At the r2SCAN+U+rVV10 level, Fe(OH)2 (space group P-3m1) shows a largest atomic moment of 3.52 μB, a magnetisation of 0.00 T and a lead of parallel spins over the best other order of -0.9 meV per magnetic atom. In the lab, it shows an ordered moment of 3.5 μB (for Fe, 10 K, neutron powder diffraction).

At the r2SCAN meta-GGA level, Ta5Mo6Fe (space group Immm) shows a largest atomic moment of 2.68 μB, a magnetisation of 0.10 T, a size of the spin polarisation at Fermi level of 18 % and a lead of parallel spins over the best other order of 11 meV per magnetic atom.